Simulation summary

With hybrid DFT (HSE06), we obtain for Ca4Cu3AuGa2 in Cm a mean density of states in a window of roughly ±0.2 eV centred on EF of 0.352 states/eV per atom.
With DFT (r2SCAN), we obtain for Ta3Mo5 in Im-3m (lattice parameters set to V3Mo5 values) a mean density of states in a window of roughly ±0.2 eV centred on EF of 0.434 states/eV per atom.
Calculations on MoTiSiGe3 in C2 (biaxial ε∥ = -1.5%, (010) plane) with r2SCAN+SOC yield a mean density of states in a window of roughly ±0.2 eV centred on EF of 0.327 states/eV per atom and an average in-plane stress (tensile positive) of -5.579 GPa.
Calculations on TaW4 in R-3m (biaxial ε∥ = -1%, (11-20) plane) with r2SCAN+SOC yield a mean density of states in a window of roughly ±0.2 eV centred on EF of 0.352 states/eV per atom, an E_strained − E_unstrained of 5.225 meV atom⁻¹ and an average in-plane stress (tensile positive) of -5.210 GPa.
Calculations on CsNaIn2Si2 in P4mm with vdW-DF2 yield a mean density of states in a window of roughly ±0.2 eV centred on EF of 0.272 states/eV per atom.
Calculations on Hf3S2SeTe3 in R3 (biaxial ε∥ = -2%, (0001) plane) with DFT (LDA) yield a mean density of states in a window of roughly ±0.2 eV centred on EF of 0.275 states/eV per atom.
With r2SCAN+SOC, we obtain for InGa2Ge in Pmmm (remark: doubtful: the k-mesh, or the interpolation on it, may be too coarse) a mean density of states in a window of roughly ±0.2 eV centred on EF of 0.409 states/eV per atom and a Fermi-surface average of vF of 9.572 10⁵ m/s.
Calculations on Y4Hg3Zn in P4/mmm (pressure: 8 GPa) with vdW-DF3-opt1 yield a mean density of states in a window of roughly ±0.2 eV centred on EF of 1.073 states/eV per atom.
With DFT (LDA), we obtain for Cu2ZrP2 in P-3m1 (+3% uniaxial strain along [0001]) a mean density of states in a window of roughly ±0.2 eV centred on EF of 0.156 states/eV per atom, an E_strained − E_unstrained of 8.242 meV atom⁻¹ and a uniaxial normal stress (compression negative) of 5.775 GPa.
With hybrid DFT (HSE06), we obtain for LaAuSi in Pmma a mean density of states in a window of roughly ±0.2 eV centred on EF of 0.481 states/eV per atom.
Calculations on AgCuO2 in C2/m with AM05 yield a mean density of states in a window of roughly ±0.2 eV centred on EF of 0.357 states/eV per atom and a Fermi-surface average of vF of 2.223 10⁵ m/s.
Calculations on Ti3Ge5As in C2 with hybrid DFT (HSE06) yield a mean density of states in a window of roughly ±0.2 eV centred on EF of 0.278 states/eV per atom.
Calculations on AgCuSb in F-43m (biaxial ε∥ = -3%, (001) plane) with DFT (LDA) yield a mean density of states in a window of roughly ±0.2 eV centred on EF of 0.344 states/eV per atom and a Fermi-surface average of vF of 9.561 10⁵ m/s.
With hybrid DFT (HSE06), we obtain for W8Hg in I4/mmm (+3.6% uniaxial strain parallel to [001]) a mean density of states in a window of roughly ±0.2 eV centred on EF of 0.563 states/eV per atom, an E_strained − E_unstrained of 21.41 meV atom⁻¹ and a uniaxial normal stress (compression negative) of 11.58 GPa.
Calculations on MgAu2Sn in Fm-3m with mBEEF yield a mean density of states in a window of roughly ±0.2 eV centred on EF of 0.254 states/eV per atom and a Fermi-surface average of vF of 11.76 10⁵ m/s.
With DFT (r2SCAN), we obtain for VCoGe in P63/mmc (biaxial ε∥ = -2.4%, (0001) plane) (remark: doubtful: the average over energy may be far from the value at the Fermi level itself, and can even change the other way) a mean density of states in a window of roughly ±0.2 eV centred on EF of 0.942 states/eV per atom.
With vdW-DF3-opt1, we obtain for ZrTiSnTe6 in P3m1 a mean density of states in a window of roughly ±0.2 eV centred on EF of 0.434 states/eV per atom.
Calculations on HfNbSiN in R3m with DFT-PBEsol yield a mean density of states in a window of roughly ±0.2 eV centred on EF of 0.428 states/eV per atom, a Fermi-surface average of vF of 4.367 10⁵ m/s, an arithmetic mean of the Voigt and Reuss shear moduli of 60.44 GPa, a Young's modulus E in the Hill approximation of 164.1 GPa, a c11 of 260.4 GPa and a c12 of 140.2 GPa.
Calculations on Mo3Cr in Pm-3n with rMS-RPBEl yield a mean density of states in a window of roughly ±0.2 eV centred on EF of 0.582 states/eV per atom.
With DFT (r2SCAN), we obtain for Rh3PtAl4 in Pmmm (at 3 GPa) a mean density of states in a window of roughly ±0.2 eV centred on EF of 0.255 states/eV per atom.
With DFT-PBEsol, we obtain for L21 Co2FeAl (-1.2% uniaxial strain parallel to [001]) a mean density of states in a window of roughly ±0.2 eV centred on EF of 0.283 states/eV per atom, a Fermi-surface average of vF of 5.961 10⁵ m/s, an electron spin polarization in an energy window around EF of 53.08 %, a largest atomic spin magnetic moment of 2.725 Bohr magnetons, an E_strained − E_unstrained of 0.855 meV atom⁻¹ and a uniaxial normal stress (compression negative) of -2.152 GPa. Measurements on CoFe0.5Al0.5 (Pm-3m) find an ordered moment of 2.68 μB (film, 10 nm, for Fe, 300 K, XMCD sum rules).
With DFT (LDA), we obtain for 2H-tantalum diselenide (+2.25% [1-100]/[0001] shear strain) a mean density of states in a window of roughly ±0.2 eV centred on EF of 0.835 states/eV per atom, an E_strained − E_unstrained of 0.246 meV atom⁻¹ and a shear stress of 0.159 GPa.
Calculations on In4NAs3 in P3m1 (lattice parameters set to In4NP3 values) with DFT (LDA) yield a mean density of states in a window of roughly ±0.2 eV centred on EF of 0.090 states/eV per atom.
Calculations on Ti2RhZn in Fm-3m (lattice parameters set to Sc2RhZn values) with DFT (r2SCAN) yield a mean density of states in a window of roughly ±0.2 eV centred on EF of 1.222 states/eV per atom and a Fermi-surface average of vF of 2.270 10⁵ m/s.